{"compound": "C30H12O4", "space_group": "No. 2", "system": "at a pressure of 4 GPa", "method": "r2SCAN+D3(BJ)", "remark": "doubtful: the cell isn't fully relaxed", "volume [Å³/atom]": 8.1, "measured": "C30H12O4 (P-1) at ambient pressure: volume 9.88 Å³/atom (298 K, diffraction)"}